a Pourbaix diagram (r2SCAN, with tabulated energies of ions and oxides) run on Pb2OIF [#67] finished: max. atomic fraction in aqueous or gaseous species (O and H not counted, pH = 5 to 9, E = 0.6 to 1 V) = 100 %, volume of solid oxygen-containing products normalised to the starting compound's volume, at its greatest Pourbaix instability between pH 5 and 9 and between 0.6 and 1 V = 0.0, maximum Pourbaix decomposition energy over pH 5 to 9 and 0.6 to 1 V = 0.12 eV/atom, log10 of maximum solubility in mol/kg over pH 5 to 9 and 0.6 to 1 V = -2.2
a Pourbaix diagram (r2SCAN, with tabulated energies of ions and oxides) run on pyrochlore Cd2Sb2O7 finished: max. atomic fraction in aqueous or gaseous species (O and H not counted, pH = 5 to 9, E = 0.6 to 1 V) = 50 %, volume of solid oxygen-containing products normalised to the starting compound's volume, at its greatest Pourbaix instability between pH 5 and 9 and between 0.6 and 1 V = 0.6, maximum Pourbaix decomposition energy over pH 5 to 9 and 0.6 to 1 V = 0.01 eV/atom, log10 of maximum solubility in mol/kg over pH 5 to 9 and 0.6 to 1 V = -5.0
a Pourbaix diagram (r2SCAN, with tabulated energies of ions and oxides) run on SrZn2 [#74] finished: max. atomic fraction in aqueous or gaseous species (O and H not counted, pH = 5 to 9, E = 0.6 to 1 V) = 100 %, volume of solid oxygen-containing products normalised to the starting compound's volume, at its greatest Pourbaix instability between pH 5 and 9 and between 0.6 and 1 V = 0.0, maximum Pourbaix decomposition energy over pH 5 to 9 and 0.6 to 1 V = 4.48 eV/atom, log10 of maximum solubility in mol/kg over pH 5 to 9 and 0.6 to 1 V = 0.00